At the PBEsol level, B20 FeGe (P2_13) shows a volume of 12.1 Å³ per atom. Experiment gives FeGe (P213) a volume of 12.89 Å³/atom (diffraction).